layered lithium nickelate (No. 166), -0.75% biaxial strain in the (0001) plane by GGA-PBE -> volume 8.5 Å³ per atom
orthorhombic AlP3N4 (No. 44) by r²SCAN -> density of states within about 0.2 eV of the Fermi level 0.218 states/eV per atom
trigonal CrBr2 (chromium dibromide) (No. 164) by LDA (VWN) -> magnetic moment 1.33 μB per atom
monoclinic SnSSe (No. 9) by MACE-MPA-0 (machine-learned potential) -> energy relative to the I212121 order 0.784 meV/atom
Pb2GeSiO8 (Cmm2) by MACE-MPA-0 (machine-learned potential) -> lowest optical phonon at the zone centre (negative if imaginary) 78.26 cm⁻¹
monoclinic ordered Ba0.5Sr0.5TiO3 (No. 8), -2% biaxial strain in the (001) plane by MACE-MPA-0+D3(BJ) (machine-learned potential) -> volume 12.4 Å³ per atom
monoclinic ordered MoS1.5Se0.5 (No. 11), +1.5% uniaxial strain along [010] by PBE0@PBE -> calculated band gap 1.84 eV; vs observed: MoS1.5Se0.5 (alloy, P63/mmc): optical gap = 1.79 eV (1 layer, photoluminescence)
orthorhombic ordered Ga0.5Al0.5BAs2 (No. 25) by rVV10 -> density 3.801 g/cm³, mean distance to the nearest neighbour 2.072 Å, lattice constant a 3.691 Å, lattice constant b 7.457 Å, lattice constant c 6.634 Å, mean distance from the As site to its first shell of neighbours 2.027 Å